Calculated properties

formula	space group	case	experiment	functional	remark	result
W₃Ru	Pm3̄m	-	-	revPBE	-	electronic density of states near the Fermi level (within about 0.2 eV) 0.998 states/eV per atom; mean magnitude of the group velocity on the Fermi surface 5.618 10⁵ m/s
PtCu3	Pm-3m	+1.2% uniaxial strain along [001]	-	PBE	-	electronic density of states near the Fermi level (within about 0.2 eV) 0.449 states/eV per atom; mean magnitude of the group velocity on the Fermi surface 5.148 10⁵ m/s
Be	P6₃/mmc	-	-	r2SCAN	-	electronic density of states near the Fermi level (within about 0.2 eV) 0.052 states/eV per atom; direction-averaged ω_p 5.952 eV; unscreened plasma energy in the basal plane 6.396 eV; ħω_p,c 4.943 eV; directionally averaged resistivity–mean free path product 18.78 10⁻¹⁶ Ω m²; product of resistivity and electron mean free path in the ab plane 16.65 10⁻¹⁶ Ω m²
sudburyite (PdSb)	P63/mmc	-	-	PBE	doubtful	electronic density of states near the Fermi level (within about 0.2 eV) 0.477 states/eV per atom; mean magnitude of the group velocity on the Fermi surface 7.558 10⁵ m/s
RhMg	Pm3̄m	using the RhAl cell parameters	-	r2SCAN	doubtful	electronic density of states near the Fermi level (within about 0.2 eV) 0.415 states/eV per atom; mean magnitude of the group velocity on the Fermi surface 8.344 10⁵ m/s
NbN	P6̄2m	-	-	PBE	-	electronic density of states near the Fermi level (within about 0.2 eV) 0.152 states/eV per atom
RhCuAl₂	P4/mmm	-	-	PBEsol	-	electronic density of states near the Fermi level (within about 0.2 eV) 0.292 states/eV per atom; mean magnitude of the group velocity on the Fermi surface 7.393 10⁵ m/s; VRH shear modulus G 73.27 GPa; Young's modulus (Voigt–Reuss–Hill average) 191.7 GPa; elastic tensor component C11 229.7 GPa; elastic tensor component C12 131.6 GPa
NbRe	Cmme	-	-	r2SCAN	-	electronic density of states near the Fermi level (within about 0.2 eV) 0.756 states/eV per atom; mean magnitude of the group velocity on the Fermi surface 5.283 10⁵ m/s; direction-averaged ω_p 6.705 eV; directionally averaged resistivity–mean free path product 7.198 10⁻¹⁶ Ω m²
NbC	Cmcm	on the lattice of NbB	-	PBEsol	-	electronic density of states near the Fermi level (within about 0.2 eV) 0.557 states/eV per atom; mean magnitude of the group velocity on the Fermi surface 5.739 10⁵ m/s; direction-averaged ω_p 7.119 eV; directionally averaged resistivity–mean free path product 6.519 10⁻¹⁶ Ω m²
D022 TiAl3	I4/mmm	-	-	PBE	-	electronic density of states near the Fermi level (within about 0.2 eV) 0.446 states/eV per atom; mean magnitude of the group velocity on the Fermi surface 4.600 10⁵ m/s
Cr3Si-type V₃Pt	-	-	-	r2SCAN	-	electronic density of states near the Fermi level (within about 0.2 eV) 1.373 states/eV per atom
WZrTi2N2	Amm2	-	-	LAK	-	electronic density of states near the Fermi level (within about 0.2 eV) 0.509 states/eV per atom
WNbC₂	P6̄m2	using the TaNbC₂ cell parameters	-	PBE	-	electronic density of states near the Fermi level (within about 0.2 eV) 0.528 states/eV per atom; mean magnitude of the group velocity on the Fermi surface 3.539 10⁵ m/s
ordered Ta₀.₅Nb₀.₅N	P4/mmm	-	-	r2SCAN+SOC	-	electronic density of states near the Fermi level (within about 0.2 eV) 0.450 states/eV per atom
Ni₂AgIn	Fm3̄m	-	-	PBE	-	electronic density of states near the Fermi level (within about 0.2 eV) 0.586 states/eV per atom; mean magnitude of the group velocity on the Fermi surface 5.465 10⁵ m/s
MoRhAl₂	P4/mmm	-	-	PBEsol	-	electronic density of states near the Fermi level (within about 0.2 eV) 0.569 states/eV per atom; mean magnitude of the group velocity on the Fermi surface 5.725 10⁵ m/s; VRH shear modulus G 99.11 GPa; Young's modulus (Voigt–Reuss–Hill average) 253.9 GPa; elastic tensor component C11 347.7 GPa; elastic tensor component C12 81.54 GPa
ordered Sn₀.₂₅Si₀.₇₅	P3m1	-	-	PBE	-	electronic density of states near the Fermi level (within about 0.2 eV) 0.084 states/eV per atom
In	I4/mmm	under 2 GPa pressure	In (A6, I4/mmm) at ambient pressure: shear modulus = 3.68 GPa; In (body-centered tetragonal, I4/mmm) at ambient pressure: C12 = 40.1 GPa (single crystal, 298 K, adiabatic); In (face-centered tetragonal, I4/mmm) at ambient pressure: Young's modulus = 11 GPa (298 K); In (tetragonal, I4/mmm) at ambient pressure: C11 = 45.2 GPa (single crystal)	PBEsol	-	electronic density of states near the Fermi level (within about 0.2 eV) 0.389 states/eV per atom; mean magnitude of the group velocity on the Fermi surface 16.43 10⁵ m/s; VRH shear modulus G 8.31 GPa; Young's modulus (Voigt–Reuss–Hill average) 23.74 GPa; elastic tensor component C11 78.01 GPa; elastic tensor component C12 34.83 GPa
CoCu₂Al	P4/mmm	-	-	SCAN	doubtful	electronic density of states near the Fermi level (within about 0.2 eV) 0.467 states/eV per atom
Zr	Fm3̄m	-	-	PBEsol	-	electronic density of states near the Fermi level (within about 0.2 eV) 1.431 states/eV per atom; mean magnitude of the group velocity on the Fermi surface 5.069 10⁵ m/s
purple plague (AuAl₂)	Fm3̄m	+1% equibiaxial strain in (001)	-	r2SCAN	-	electronic density of states near the Fermi level (within about 0.2 eV) 0.293 states/eV per atom; mean magnitude of the group velocity on the Fermi surface 11.09 10⁵ m/s; direction-averaged ω_p 7.717 eV; unscreened plasma energy in the basal plane 7.783 eV; ħω_p,c 7.585 eV; directionally averaged resistivity–mean free path product 10.19 10⁻¹⁶ Ω m²
W₂Ta	I4/mmm	-	-	PBE+SOC	-	electronic density of states near the Fermi level (within about 0.2 eV) 0.435 states/eV per atom; mean magnitude of the group velocity on the Fermi surface 7.185 10⁵ m/s
SrZn₅	P6/mmm	-	-	PBEsol+D3(BJ)	-	electronic density of states near the Fermi level (within about 0.2 eV) 0.356 states/eV per atom
B1 LaTe	-	-1.5% equibiaxial strain in (111)	-	WC	-	electronic density of states near the Fermi level (within about 0.2 eV) 0.672 states/eV per atom; mean magnitude of the group velocity on the Fermi surface 6.456 10⁵ m/s
C15 Au₂Na	-	using the Au₂Pb cell parameters	-	PBE	-	electronic density of states near the Fermi level (within about 0.2 eV) 0.266 states/eV per atom
WAlN₂	P3m1	-	-	vdW-DF-cx	-	electronic density of states near the Fermi level (within about 0.2 eV) 0.677 states/eV per atom; mean magnitude of the group velocity on the Fermi surface 2.408 10⁵ m/s
Zr₂Ag	I4/mmm	+0.75% equibiaxial strain in (001)	-	LDA (VWN)	-	electronic density of states near the Fermi level (within about 0.2 eV) 0.608 states/eV per atom; mean magnitude of the group velocity on the Fermi surface 4.178 10⁵ m/s
ordered GaP₀.₅As₀.₅	R3̄m	-	-	PBEsol	-	electronic density of states near the Fermi level (within about 0.2 eV) 0.459 states/eV per atom; mean magnitude of the group velocity on the Fermi surface 8.300 10⁵ m/s; direction-averaged ω_p 7.893 eV; unscreened plasma energy in the basal plane 7.884 eV; ħω_p,c 7.909 eV; directionally averaged resistivity–mean free path product 8.288 10⁻¹⁶ Ω m²
C15 LaNi₂	-	-	-	r2SCAN	-	electronic density of states near the Fermi level (within about 0.2 eV) 0.552 states/eV per atom
YAgSb2	P4/nmm	-	-	PBE	-	electronic density of states near the Fermi level (within about 0.2 eV) 0.289 states/eV per atom
AgAl₃	I4/mmm	-	-	r2SCAN	-	electronic density of states near the Fermi level (within about 0.2 eV) 0.317 states/eV per atom; mean magnitude of the group velocity on the Fermi surface 13.94 10⁵ m/s
body-centered cubic Li	-	-1.5% equibiaxial strain in (111)	unstrained Li (Im-3m): plasma energy = 6.4 eV (by fitting optical data)	LDA	-	electronic density of states near the Fermi level (within about 0.2 eV) 0.490 states/eV per atom; mean magnitude of the group velocity on the Fermi surface 8.161 10⁵ m/s; direction-averaged ω_p 6.712 eV; unscreened plasma energy in the basal plane 6.743 eV; ħω_p,c 6.651 eV; directionally averaged resistivity–mean free path product 9.271 10⁻¹⁶ Ω m²